Simulation summary

* zirconium sulfide (ZrS$_2$), sheet, -1.5% uniaxial strain along a shortest lattice vector: DFT-LDA (remark: without LO-TO splitting) highest zone-center phonon frequency 350 cm⁻¹
* trigonal Cd$_4$Zn$_2$SSe$_5$ (space group No. 156), -1.5% biaxial strain in the (0001) plane: DFT (PBEsol) volume 25.2 Å³ per atom
* LiNbO3 (space group R3m): DFT (PBE) calculated smallest direct gap 3.718 eV [experimental value: LiNbO3 (R3c): smallest direct gap = 4.12 eV (optical absorption)]
* rutile-type CoF$_2$: PW91 lowest optical phonon at the zone centre (negative if imaginary) 104.2 cm⁻¹
* cubic strontium indium vanadium oxide (Sr$_2$InVO$_6$) (space group No. 225), +1.5% shear strain between [110] and [001]: r2SCAN meta-GGA calculated band gap 1.96 eV
* monoclinic Pt-Co-Ni-Al compound Pt$_2$CoNi$_2$Al$_5$ (space group No. 12): PET-OMat-S (machine-learned potential) volume 13.1 Å³ per atom
* Mn2PtPd (space group Pmmm), +3.6% uniaxial strain along [100], other dimensions held: DFT (PBEsol) largest spin moment on one atom 3.640 μB, energy relative to the unstrained cell 14.40 meV/atom, uniaxial stress, positive in tension 8.881 GPa [experimental value: unstrained Mn2PtPd (L1_0 (CuAu-I type), Pt/Pd disordered, P4/mmm): ordered moment = 4.093 μB (for Mn, 296 K, neutron powder diffraction)]
* orthorhombic InAl$_3$P$_2$As$_2$ (space group No. 25): DFT (PBEsol) lattice constant a 4.006 Å, lattice constant b 4.019 Å, lattice constant c 11.34 Å, density 3.707 g/cm³, mean distance to the nearest neighbour 2.425 Å, shortest distance from Al to its first shell of neighbours 2.386 Å
* trigonal ordered WS$_{1.5}$Se$_{0.5}$ (space group No. 156): rev-vdW-DF2 volume 18.3 Å³ per atom
* HgZnS2 (space group P3m1): SevenNet-l3i5+D3(BJ) (machine-learned potential) formation energy -0.50 eV per atom
* monoclinic Cd$_2$Ti$_2$P$_3$Cl$_3$ (space group No. 12): PBE+D3(BJ) lattice constant a 17.28 Å, lattice constant b 3.602 Å, lattice constant c 6.581 Å, density 4.239 g/cm³, mean distance to the nearest neighbour 2.486 Å, β of the conventional cell 96.14 °
* tetragonal CdSnSeTe (space group No. 123): DFT (PBEsol) formation energy -0.35 eV per atom
* trigonal beryllium chloride (BeCl$_2$) (space group No. 164): r²SCAN+D3(BJ) energy relative to the Ibam structure 255.2 meV/atom
* trigonal Cd$_3$Se$_2$Te (space group No. 156), +3% biaxial strain in the (0001) plane, other dimensions held: DFT (PBEsol) (remark: without LO-TO splitting) highest zone-center phonon frequency 175 cm⁻¹
* orthorhombic Nb$_5$C$_2$N$_3$ (space group No. 71): DFT (PBE) volume 11.0 Å³ per atom
* Al2PSb (space group R3m), -1% biaxial strain in the (0001) plane: MACE-MPA-0 (machine-learned potential) (remark: without LO-TO splitting) highest zone-center phonon frequency 414 cm⁻¹